DFT results

In the lab, Al0.5In0.5P (alloy, F-43m) shows a smallest direct gap of 2.61 eV (film, 6e+17 carriers per cm³, p-type cladding layer in laser structure, photoreflectance).
Task: estimate the GGA-PBE result for CuPt-type InAlP<sub>2</sub>.
Answer: calculated largest energy gap near the Fermi level 1.393 eV and calculated occupied-unoccupied gap 1.393 eV

Task: estimate the GGA-PBEsol result for InGa<sub>2</sub>N<sub>3</sub> (Cm).
Answer: cell parameter a 17.20 Å, lattice constant b 3.290 Å, c 5.378 Å, density ρ 6.468 g/cm³, nearest-neighbor distance averaged over all atoms 1.972 Å and angle β between the conventional lattice vectors a and c 90.09 degrees

Task: estimate the RPBE result for a Ga<sub>In</sub><sup>0</sup> center in InGaPAs (P3m1) (36-atom supercell, elemental reference states) (remark: doubtful: it includes the strain energy of another functional's geometry).
Answer: defect formation enthalpy ΔH<sub>f</sub> -0.7 eV

Task: estimate the AM05 result for a S<sub>N</sub> center (next to 3 In and 3 Sc) in Sc<sub>3</sub>InN<sub>4</sub> (R-3m) (substituted fraction x = 1/16).
Answer: calculated largest energy gap near the Fermi level 0.449 eV and calculated occupied-unoccupied gap 0.000 eV

Task: estimate the GGA-PBE result for W<sub>2</sub>MoCrN<sub>4</sub> (Cm) (remark: doubtful: it includes the strain energy of another functional's geometry).
Answer: E<sub>form</sub> -0.5 eV/atom

Task: estimate the DFT-LDA result for L12 YPt<sub>3</sub> (Pm-3m).
Answer: electronic DOS in a window of about ±0.4 eV centered on the Fermi energy 0.606 states/eV per atom

Q: What does GGA-PBEsol give for Ti<sub>4</sub>Mn<sub>2</sub>BeOs (P4/mmm) (remark: doubtful)?
A: The electronic DOS in a window of about ±0.4 eV centered on the Fermi energy is 0.830 states/eV per atom.

Task: estimate the SevenNet-0 (machine-learned potential) result for an As<sub>C</sub> center (site 5 of 5) in C<sub>5</sub>Si (P3m1) (+0.75% (0001) biaxial strain ({111} of the parent cubic lattice), 1 out of 45 replaced).
Answer: energy of substitution 1.7 eV

Task: estimate the WC result for SiGe<sub>2</sub>N<sub>4</sub>(010) surface (P2<sub>1</sub>/m) (7.6 Å slab).
Answer: EA 4.9 eV

Q: What does DFT-LDA give for CaF2-type CoSi<sub>2</sub>?
A: The electronic DOS in a window of about ±0.2 eV centered on the Fermi energy is 0.336 states/eV per atom and the ⟨v<sub>F</sub>⟩ is 7.658 10⁵ m/s.

Task: estimate the PW91 result for HfVO<sub>4</sub> (Pc).
Answer: total magnetic moment per atom 0.2 μB/atom

Q: What does PET-MAD-S 1.6 (machine-learned potential) give for ZrTiO<sub>4</sub> (I4<sub>1</sub>/a)?
A: The cell volume per atom is 11 Å³/atom.

In the lab, W (Im-3m) shows a mean surface energy of 2.9 J/m².
Task: estimate the GGA-PBE result for A15 W(111) surface (8.4 Å slab) (remark: doubtful: it includes the strain energy of another functional's geometry).
Answer: surface energy 3.6 J/m2

Q: What does DFT-LDA give for AlVC<sub>2</sub> (R3m) (remark: doubtful: it includes the strain energy of another functional's geometry)?
A: The E<sub>form</sub> is 0.2 eV/atom.

Q: What does PET-OMat-S (machine-learned potential) give for YSc<sub>2</sub>N<sub>3</sub> (Immm)?
A: The lowest zone-centre optic mode frequency (negative when imaginary) is 144.9 cm-1.

Q: What does GGA-PBE give for PdTeSe(11-20) surface (P3m1) (9.9 Å slab)?
A: The surface energy is 0.5 J/m2.

Task: estimate the SevenNet-0 (machine-learned potential) result for ZnCd<sub>2</sub>Sb<sub>2</sub>P<sub>4</sub> (P-42m).
Answer: E<sub>form</sub> 0.2 eV/atom

Q: What does GGA-PBEsol give for L10 NiPd (P4/mmm)?
A: The cell parameter a is 2.663 Å, the c is 3.557 Å, the density ρ is 10.87 g/cm³, the nearest-neighbor distance averaged over all atoms is 2.590 Å and the minimum interatomic distance is 2.590 Å.

Q: What does GGA-PBEsol give for As substituting for Se in a sheet of SnSeTe (14.3% As)?
A: The out-of-plane distance between the outermost atoms is 3.542 Å, the mean dopant-site bond length (CN = 3) is 2.679 Å and the relative variation of the area per atom is -1.265 %.

Experiment gives unstrained ZnSe (F-43m) a band gap of 2.6 eV (0 K).
Q: What does GGA-PBE give for ZnSe (I-4m2) (ε<sub>biaxial</sub> = -1%, strain plane (001))?
A: The calculated largest energy gap near the Fermi level is 1.173 eV and the calculated occupied-unoccupied gap is 1.173 eV.

Task: estimate the GGA-PBEsol result for B1 TiC(001) surface (8.6 Å slab).
Answer: nearest-neighbor distance averaged over all atoms 2.109 Å, slab thickness between the outermost nuclei 6.538 Å and minimum interatomic distance 2.074 Å

Task: estimate the GGA-PBE result for Ca<sub>3</sub>CTe (Pm-3m) (remark: doubtful).
Answer: compression modulus 40 GPa

Q: What does r²SCAN give for a neutral N interstitial in HfTa2Si6 (C222) (36-atom cell, from the pure elements)?
A: The defect formation enthalpy ΔH<sub>f</sub> is 0.8 eV.

Task: estimate the GGA-PBE result for a Va<sub>Te</sub><sup>0</sup> center (site 1 of 4) in TiMo<sub>3</sub>S<sub>4</sub>Te<sub>4</sub> (P3m1) (36-atom simulation cell).
Answer: electronic DOS in a window of about ±0.4 eV centered on the Fermi energy 0.305 states/eV per atom

Q: What does PET-OMAD-S (machine-learned potential) give for a Sn<sub>Cu</sub><sup>0</sup> center (site 1 of 3) in AuCu<sub>3</sub>Sn<sub>4</sub> (P2/m) (32-atom supercell, elemental reference states)?
A: The defect formation enthalpy ΔH<sub>f</sub> is 0.8 eV.

In the lab, GeO2 (rutile, P42/mnm) shows a band gap of 4.68 eV (10 K, optical absorption).
Task: estimate the PBE0@PBE result for alpha-cristobalite GeO2 (P41212).
Answer: calculated E<sub>g</sub> (direct) 6.078 eV

Q: What does GGA-PBEsol give for antifluorite Rh<sub>2</sub>P(111) surface (15.8 Å slab)?
A: The nearest-neighbor distance averaged over all atoms is 2.364 Å, the slab thickness between the outermost nuclei is 14.11 Å and the minimum interatomic distance is 2.351 Å.

Task: estimate the GGA-PBEsol result for SnGe<sub>2</sub>N<sub>4</sub>(010) surface (P2<sub>1</sub>/m) (6.4 Å slab).
Answer: ionization energy 6.0 eV

Task: estimate the GGA-PBEsol result for TiVO<sub>4</sub> (Cmmm).
Answer: electronic DOS in a window of about ±0.2 eV centered on the Fermi energy 0.440 states/eV per atom, spin polarization around the Fermi energy 97.05 % and largest on-site spin moment 0.888 μB

Q: What does r²SCAN give for a Va<sub>Ge</sub><sup>0</sup> center in LaCu<sub>2</sub>Ge<sub>2</sub> (I4/mmm) (25-atom supercell, elemental reference states) (remark: doubtful: it includes the strain energy of another functional's geometry)?
A: The defect formation enthalpy ΔH<sub>f</sub> is 2.1 eV.

Task: estimate the GGA-PBE result for the (11-20) surface of MgCd2Te3 (P3m1) (7.0 Å film).
Answer: ionization energy 5.4 eV

Q: What does PBE+D3 give for BaSr<sub>3</sub>S<sub>4</sub> (Pm-3m) (remark: doubtful)?
A: The harmonic average of the effective mass of holes over crystal directions is 0.558 m0, the isotropic shear modulus μ (Hill approximation) is 31.05 GPa, the VRH-averaged elastic modulus E is 77.32 GPa, the max. Γ phonon freq. (computed cell) is 225.4 cm-1, the formation energy referenced to the Fm-3m phases of SrS and BaS is -79.92 meV/atom and the ν (Hill average) is 0.245.